Simulation summary

Within r²SCAN+U+rVV10, RbAg2MnCl6 [P-1] is found to have a mean atomic volume of 28.6 Å³/atom.

BaVO3 [C2221] was studied in r²SCAN+U, where its mean atomic volume equals 12.9 Å³/atom.

Within DFT (r2SCAN), Y2CuGe3 [Fmmm] is found to have a mean atomic volume of 19.8 Å³/atom.

Within DFT (r2SCAN), Pt2Ag3Au3 [Immm] is found to have a mean atomic volume of 16.7 Å³/atom.

Within DFT (r2SCAN), Ce3NiS6 [Cmc21] is found to have a mean atomic volume of 24.1 Å³/atom.

Mo2Cr3B2 [C2/m] was studied in DFT (r2SCAN), where its mean atomic volume equals 11.0 Å³/atom.

Within DFT (r2SCAN), Ca3AgAu6Ge4 [Imm2] is found to have a mean atomic volume of 20.0 Å³/atom.

Within DFT (r2SCAN), CaYPS [R3m] is found to have a mean atomic volume of 23.3 Å³/atom.

SrIrGe2Si [I4mm] was studied in DFT (r2SCAN), where its mean atomic volume equals 19.6 Å³/atom.

RbLaIn2Cl6 [R3] was studied in r²SCAN+rVV10, where its mean atomic volume equals 32.7 Å³/atom.

Within DFT (r2SCAN), Hf2TaRu5Si2 [P4/mbm] is found to have a mean atomic volume of 15.3 Å³/atom.

Bi2AlTe2BrCl4 [C2/c] was studied in r²SCAN+rVV10, where its mean atomic volume equals 29.8 Å³/atom. As measured, it has a volume of 29.36 Å³/atom (100 K, diffraction).

Within DFT (r2SCAN), Ca4IrAu [C2/c] is found to have a mean atomic volume of 28.1 Å³/atom.

Y2Ag3MgSe6 [C2/m] was studied in DFT (r2SCAN), where its mean atomic volume equals 23.7 Å³/atom.

Within DFT (r2SCAN), Ta8W2Mo [C2/m] is found to have a mean atomic volume of 17.4 Å³/atom.

Within DFT (r2SCAN), Pd9Au2Bi4 [P-3m1] is found to have a mean atomic volume of 18.4 Å³/atom.